Calculated properties

We ran revPBE on Fe₃Ni₂Pt in C2/m (+2% isotropic strain within the (001) plane) and found that its net spin moment is 1.7 μB/atom.

We ran DFT (r2SCAN) on PtPdTe2S2 in P2/m and found that its lattice parameter a is 5.315 angstrom, its b-axis length is 3.778 angstrom, its lattice parameter c is 6.757 angstrom, its mass density is 7.618 g/cm^3, its ⟨dNN⟩ is 2.488 angstrom and its angle β between the conventional lattice vectors a and c is 94.09 deg.

We ran GFN1-xTB (tight binding) on silver in R-3m and found that its cell volume per atom is 19 Å³/atom. In experiments on Ag (Fm-3m), the volume is 17.05 Å³/atom (293 K, diffraction).

We ran DFT (PBEsol) on α-iron(III) fluoride and found that its maximum atom-resolved spin moment is 4.004 Bohr magnetons. As measured, it has an ordered moment of 4.45 μB (rhombohedral, for Fe, neutron diffraction).

When CdClCsI₂ in Pmmm is calculated with PET-OMat-S (machine-learned potential) (remark: without LO-TO splitting), the highest optical phonon frequency at Γ is 197 cm^-1.

We ran vdW-DF on GeO₃Ti in P4mm and found that its cell volume per atom is 14 Å³/atom.

When InGaPAs in P3m1 (-0.8% biaxial strain in the (0001) plane) is calculated with DFT (PBEsol), the lattice parameter a is 4.024 angstrom, the lattice parameter c is 6.769 angstrom, the mass density is 5.082 g/cm^3, the ⟨dNN⟩ is 2.463 angstrom, the min. As–1NN distance is 2.447 angstrom and the longest As–X distance (X = first-shell neighbor) is 2.554 angstrom.

We ran DFT (r2SCAN) on calcium carbonate in Pnma (-0.8% isotropic strain within the (001) plane) and found that its reciprocal of the direction-averaged inverse hole effective mass is 2.744 m0, its elastic strain energy is 0.486 meV/atom and its avg. in-plane stress (+ = tension) is -0.692 GPa.

When cubic PbTiO3 in Pm-3m is calculated with DFT (PBE), the Debye temperature from elastic constants is 480.3 K. As measured, PbTiO3 (P4mm) has a Debye temperature of 337 K (polycrystal, calorimetric, specific heat).

When AgCdSb in F-43m is calculated with DFT (PBEsol) (remark: without LO-TO splitting), the highest optical phonon frequency at Γ is 134 cm^-1.

We ran DFT (PBE) on FeAl2B6 in R-3m and found that its near-Fermi-level density of states (DOS, window half-width ≈ 0.2 eV) is 0.157 states/eV per atom, its spin polarisation in the vicinity of the Fermi level is 72.40 % and its maximum atom-resolved spin moment is 1.788 Bohr magnetons.

When HfNbV2O8 in P2 (spins ferromagnetic) is calculated with optB86b-vdW, the near-Fermi-level density of states (DOS, window half-width ≈ 0.4 eV) is 0.448 states/eV per atom, the spin polarisation in the vicinity of the Fermi level is 97.21 % and the maximum atom-resolved spin moment is 1.491 Bohr magnetons.

We ran DFT (r2SCAN) on B₄In₂N₃P₃ in Cm and found that its computed bandgap energy is 0.0 eV.

We ran DFT-LDA on NbS₇SeW₃ in Pm (+1% isotropic strain within the (001) plane) and found that its computed bandgap energy is 0.0 eV.

When BiNbO₆Sr₂ in I4/m is calculated with HSE06@PBE, the computed bandgap energy is 3.5 eV.

When F₈Li₃Na₂Ni in C2/m is calculated with PBE+U, the ΔEf is -2.8 eV atom⁻¹.

We ran MACE-MPA-0 (machine-learned potential) on Al₃Ni₃YZr₂ in Imm2 (-1.2% isotropic strain within the (001) plane) and found that its elastic strain energy is 2.844 meV/atom and its avg. in-plane stress (+ = tension) is -2.298 GPa.

When scheelite-type INaO₄ (+1.5% isotropic strain within the (001) plane) is calculated with HSE06@PBE, the computed bandgap energy is 3.9 eV.

We ran DFT (PBEsol) on Cd2SeTe in R-3m and found that its lattice parameter a is 4.093 angstrom, its lattice parameter c is 20.44 angstrom, its mass density is 7.249 g/cm^3, its ⟨dNN⟩ is 2.879 angstrom, its min. Cd–1NN distance is 2.844 angstrom and its longest Cd–X distance (X = first-shell neighbor) is 2.985 angstrom.

When CaMnO₂ in R-3m is calculated with r2SCAN+rVV10 (remark: not the ground state), the maximum atom-resolved spin moment is 4.525 Bohr magnetons.

When matlockite (ClFPb) in P4/nmm (-1.5% isotropic strain within the (001) plane) is calculated with GLLB-SC, the effective mass of electrons is 0.52 m0.

When Pb₂SSe in C2/m is calculated with SevenNet-l3i5 (machine-learned potential), the bulk modulus B is 49 GPa.

We ran HSE06@PBE on Al4B3P7 in Cm (+1% biaxial strain in the (001) plane, other dimensions held) and found that its computed bandgap energy is 1.6 eV.

We ran DFT (PBEsol) on CaCo₂Zn₉ in P6/mmm and found that its near-Fermi-level density of states (DOS, window half-width ≈ 0.4 eV) is 0.531 states/eV per atom.